evGW0@r2SCAN predicts that CdZn3Te4 (R3m, No. 160) has a theoretical smallest valence-to-conduction band gap at the same k-point of 2.282 eV.

PBEsol gives Au2SnInSb (P3m1, No. 156) a N(E) within ~0.2 eV of EF of 0.437 states/eV per atom, a Hill shear modulus of 6.57 GPa, a Hill Young's modulus EH of 19.15 GPa, a single-crystal elastic constant C11 of 82.66 GPa, a single-crystal elastic constant C12 of 69.38 GPa and a single-crystal elastic constant C13 of 71.13 GPa.

PET-OMat-S (machine-learned potential) gives HfPdCu4 (F-43m) a minimum optical phonon frequency ω_min at the Γ point (imaginary modes negative) of 101.7 1/cm.

PBEsol predicts that Sn5SSe4 (C2/m, No. 12) has an incompressibility of 57 GPa.

MACE-MPA-0 (machine-learned potential) gives Pt5Ag (Cmmm, No. 65) a Hill shear modulus of 56.33 GPa, a Hill Young's modulus EH of 155.0 GPa, a ν (Hill average) of 0.376, a longitudinal wave speed cL in a polycrystal of 3.866 km s⁻¹, a vt (polycrystal) of 1.725 km s⁻¹ and an elastic-constant Debye temperature TD of 230.7 K.

PBEsol predicts that In5P4Sb (Imm2, No. 44) (-2.4% biaxial strain in the (100) plane) has a theoretical smallest valence-to-conduction band gap at the same k-point of 0.231 eV.

vdW-DF-cx gives WInO4 (Cmmm, No. 65) a formation energy of -1.90 eV per atom.

HSE06 predicts that BaNi3 (R-3m, No. 166) (+1% uniaxial strain along [0001]) has a theoretical band gap of 0.00 eV.

PBEsol gives SrIrGe2 (R-3m, No. 166) an incompressibility of 85 GPa.

r2SCAN+rVV10 gives Na4GaI2Cl3 (Cm, No. 8) a formation energy of -1.65 eV per atom.

HISS gives dicobalt silicide (Fm-3m, No. 225) (remark: doubtful) a mean atomic volume of 11.6 A^3/atom. When Co2Si (Pnma) is measured, the volume is 10.89 Å³/atom (diffraction).

PBEsol+D3(BJ) predicts that BaAlGaB2O7 (R3) has a theoretical band gap of 4.38 eV.

PET-OMat-S+D3(BJ) (machine-learned potential) predicts that phosphorus (R-3m, No. 166) (at 4 GPa) (remark: without LO-TO splitting) has a maximum zone-center phonon frequency (no LO-TO splitting) of 583 1/cm. In experiments on P (orthorhombic A17 black phosphorus, Cmce) at ambient pressure, the highest zone-centre phonon is 467 cm⁻¹ (Raman).

PET-OMAD-S (machine-learned potential) predicts that Cd2SnO4 (Pbam) has a mean atomic volume of 12.7 A^3/atom. Experiment gives Cd2SnO4 (Pbam) a volume of 12.51 Å³/atom (diffraction).

r2SCAN+rVV10 gives PbWS4 (P1) a mean atomic volume of 22.2 A^3/atom.

r2SCAN predicts that Zn2SeTe (I-42d, No. 122) has an effective mass of electrons of 0.12 m0.

r2SCAN predicts that HfCu2Si2 (I4/mmm, No. 139) has a formation energy of -0.40 eV per atom.

B3LYP predicts that In2Ga4PAs5 (Pmm2, No. 25) (-3.6% uniaxial strain along [001]) has a minimum optical phonon frequency ω_min at the Γ point (imaginary modes negative) of 54.35 1/cm.

HSE06 gives Pd3Sn (Pmmn, No. 59) (on the lattice of Cu3Sn) a theoretical band gap of 0.00 eV.

MS-PBEl predicts that NbAu2 (P6/mmm) (at 8 GPa) has a N(E) within ~0.2 eV of EF of 0.289 states/eV per atom and an avg. Fermi velocity vF of 6.942 10⁵ m/s.

r2SCAN+rVV10 gives Ag2PtPd (P4/mmm, No. 123) a mean atomic volume of 15.9 A^3/atom.

TPSS gives Ca2PtAu (Fm-3m, No. 225) a mean atomic volume of 22.3 A^3/atom.

PET-MAD-S 1.6 (machine-learned potential) predicts that BAl4As4Sb (I-4m2, No. 119) has an incompressibility of 71 GPa.

PBEsol gives SrAlSi2 (P-3m1, No. 164) an incompressibility of 59 GPa.